Simulation summary

Q: What does phonons alone in r²SCAN, at 300 K give for Ti6ON2 in No. 58 (spin-orbit: if heavy)?
A: The resistivity due to electron-phonon scattering at 300 K is 31.46 μΩ cm and the r2SCAN electron mean free path at 300 K, including any spin-orbit correction is 6.6 nm.

Task: estimate the the Boltzmann equation for a metal (on r²SCAN's electron-phonon coupling, with PBEsol's spin-orbit correction) result for Zr2PbC in P63/mmc (spin-orbit: if heavy).
Answer: resistivity due to electron-phonon scattering at 300 K 21.54 μΩ cm, phonon-limited resistivity at 300 K along the most conductive direction (r2SCAN, with any spin-orbit correction) 15.81 μΩ cm, resistivity along the most resistive direction divided by that along the least resistive (r²SCAN, any spin-orbit correction included) 4.94, r2SCAN electron mean free path at 300 K, including any spin-orbit correction 7.2 nm, r2SCAN Drude scattering time τ of electrons at 300 K, including any SOC correction 10.4 fs and ρ(300 K) for 8 nm × 8 nm wire (r2SCAN, SOC-corrected where applicable) 25.2 μΩ cm

Task: estimate the phonons alone in PBEsol, with the spins held in order, at 300 K result for ZnNi12Fe3 in No. 229.
Answer: resistivity due to electron-phonon scattering at 300 K 2.65 μΩ cm and phonon-limited electron mean free path at 300 K 53.7 nm

Task: estimate the phonons alone in r²SCAN, at 300 K result for Zr3Tc2Pd in P-3m1 (spin-orbit: if heavy).
Answer: resistivity due to electron-phonon scattering at 300 K 19.76 μΩ cm and r2SCAN electron mean free path at 300 K, including any spin-orbit correction 9.8 nm

Q: What does phonons alone in r²SCAN, at 300 K give for NiCoScSi3 in No. 139 (spin-orbit: if heavy)?
A: The resistivity due to electron-phonon scattering at 300 K is 38.02 μΩ cm and the r2SCAN electron mean free path at 300 K, including any spin-orbit correction is 4.6 nm.

Q: What does phonons alone in PBEsol, with the spins held in order, at 300 K give for L12 MnPt3 in Pm-3m?
A: The resistivity due to electron-phonon scattering at 300 K is 7.65 μΩ cm and the phonon-limited electron mean free path at 300 K is 14.0 nm.

Q: What does phonons alone in r²SCAN, at 300 K give for Pd12NbSc3 in No. 229 (spin-orbit: if heavy)?
A: The resistivity due to electron-phonon scattering at 300 K is 11.39 μΩ cm and the r2SCAN electron mean free path at 300 K, including any spin-orbit correction is 32.9 nm.

Task: estimate the phonons alone in r²SCAN, at 300 K result for V2NbB6 in No. 191 (spin-orbit: if heavy).
Answer: resistivity due to electron-phonon scattering at 300 K 10.61 μΩ cm and r2SCAN electron mean free path at 300 K, including any spin-orbit correction 7.9 nm

Q: What does phonons alone in PBEsol, with the spins held in order, at 300 K give for Mn3Ni7Ge2 in I4/mmm?
A: The resistivity due to electron-phonon scattering at 300 K is 21.46 μΩ cm and the phonon-limited electron mean free path at 300 K is 8.5 nm.

Task: estimate the phonons alone in r²SCAN, at 300 K result for MoScB4 in No. 51 (spin-orbit: if heavy).
Answer: resistivity due to electron-phonon scattering at 300 K 19.73 μΩ cm and r2SCAN electron mean free path at 300 K, including any spin-orbit correction 8.3 nm

Q: What does the Boltzmann equation for a metal (on r²SCAN's electron-phonon coupling, with PBEsol's spin-orbit correction) give for Sn2TlTe3 in No. 164 (spin-orbit: if heavy)?
A: The resistivity due to electron-phonon scattering at 300 K is 116.08 μΩ cm, the phonon-limited resistivity at 300 K along the most conductive direction (r2SCAN, with any spin-orbit correction) is 101.09 μΩ cm, the resistivity along the most resistive direction divided by that along the least resistive (r²SCAN, any spin-orbit correction included) is 1.24, the r2SCAN electron mean free path at 300 K, including any spin-orbit correction is 2.4 nm, the r2SCAN Drude scattering time τ of electrons at 300 K, including any SOC correction is 4.0 fs and the ρ(300 K) for 8 nm × 8 nm wire (r2SCAN, SOC-corrected where applicable) is 128.7 μΩ cm.

Q: What does the Boltzmann equation for a metal (on r²SCAN's electron-phonon coupling, with PBEsol's spin-orbit correction) give for Sc4SbTe3 in No. 164 (spin-orbit: if heavy)?
A: The resistivity due to electron-phonon scattering at 300 K is 44.85 μΩ cm, the phonon-limited resistivity at 300 K along the most conductive direction (r2SCAN, with any spin-orbit correction) is 37.01 μΩ cm, the resistivity along the most resistive direction divided by that along the least resistive (r²SCAN, any spin-orbit correction included) is 2.10, the r2SCAN electron mean free path at 300 K, including any spin-orbit correction is 5.9 nm, the r2SCAN Drude scattering time τ of electrons at 300 K, including any SOC correction is 14.2 fs and the ρ(300 K) for 8 nm × 8 nm wire (r2SCAN, SOC-corrected where applicable) is 54.0 μΩ cm.

Q: What does phonons alone in PBEsol, with the spins held in order, at 300 K give for Mn2As in No. 129 (remark: relaxed again to an a axis 7% shorter than its try's)?
A: The resistivity due to electron-phonon scattering at 300 K is 169.01 μΩ cm and the phonon-limited electron mean free path at 300 K is 2.2 nm.

Q: What does the Boltzmann equation for a metal (on r²SCAN's electron-phonon coupling, with PBEsol's spin-orbit correction) give for LaTe in No. 194 (spin-orbit: if heavy)?
A: The resistivity due to electron-phonon scattering at 300 K is 41.67 μΩ cm, the phonon-limited resistivity at 300 K along the most conductive direction (r2SCAN, with any spin-orbit correction) is 26.32 μΩ cm, the resistivity along the most resistive direction divided by that along the least resistive (r²SCAN, any spin-orbit correction included) is 2.24, the r2SCAN electron mean free path at 300 K, including any spin-orbit correction is 6.6 nm, the r2SCAN Drude scattering time τ of electrons at 300 K, including any SOC correction is 13.1 fs and the ρ(300 K) for 8 nm × 8 nm wire (r2SCAN, SOC-corrected where applicable) is 36.4 μΩ cm.
Measurements on LaTe (NaCl type, Fm-3m) find a resistivity of 50 μΩ cm.

Q: What does the Boltzmann equation for a metal (on r²SCAN's electron-phonon coupling, with PBEsol's spin-orbit correction) give for AgCu4Pt3 in No. 47 (spin-orbit: if heavy)?
A: The resistivity due to electron-phonon scattering at 300 K is 9.46 μΩ cm, the phonon-limited resistivity at 300 K along the most conductive direction (r2SCAN, with any spin-orbit correction) is 8.11 μΩ cm, the resistivity along the most resistive direction divided by that along the least resistive (r²SCAN, any spin-orbit correction included) is 1.29, the r2SCAN electron mean free path at 300 K, including any spin-orbit correction is 13.3 nm, the r2SCAN Drude scattering time τ of electrons at 300 K, including any SOC correction is 19.2 fs and the ρ(300 K) for 8 nm × 8 nm wire (r2SCAN, SOC-corrected where applicable) is 18.6 μΩ cm.

Q: What does phonons alone in r²SCAN, at 300 K give for Zn10LaCa in No. 191 (spin-orbit: if heavy)?
A: The resistivity due to electron-phonon scattering at 300 K is 19.07 μΩ cm and the r2SCAN electron mean free path at 300 K, including any spin-orbit correction is 8.5 nm.

Q: What does phonons alone in r²SCAN, at 300 K give for GaTi3O in No. 63 (spin-orbit: if heavy)?
A: The resistivity due to electron-phonon scattering at 300 K is 54.62 μΩ cm and the r2SCAN electron mean free path at 300 K, including any spin-orbit correction is 2.8 nm.
Experimentally, it has a resistivity of 160 μΩ cm (along c, 300 K).

Task: estimate the phonons alone in r²SCAN, at 300 K result for Mo2Ti2C3 in No. 166 (spin-orbit: if heavy).
Answer: resistivity due to electron-phonon scattering at 300 K 29.70 μΩ cm and r2SCAN electron mean free path at 300 K, including any spin-orbit correction 3.8 nm